First-principles data

formula & symmetry & experimental value & functional & result \\
\hline
Ge$_4$Si & #88 & - & r2SCAN+rVV10 & magnetic moment per atom 0.00 μB per atom \\
CsTaB$_6$O$_{12}$ & #148 & - & r2SCAN+rVV10 & crystal density 3.89 g cm⁻³; signed distance to the hull of all other phases (positive above) 36 meV atom⁻¹; cohesive energy 6.75 eV/atom \\
KLaS2 & R-3m & KLaS2 (R-3m): band gap = 3.82 eV (doped, band edge in photoluminescence excitation) & HSE06 & calculated band gap E$_g$ 3.51 eV \\
ScZr$_2$ON$_2$ & #139 & - & PBE & V/N 11.9 Å³ per atom \\